Computed values

| crystal | symmetry | observed | method | result |
|---|---|---|---|---|
| N₂ThU | No. 166 | - | DFT (r2SCAN) | computed band-gap energy 0.0 eV |
| F₂HNa | No. 166 | formation enthalpy = -920.5 kJ/mol (298.15 K, evaluated thermochemical table) | r²SCAN+rVV10 | E_form -2.4 eV per atom |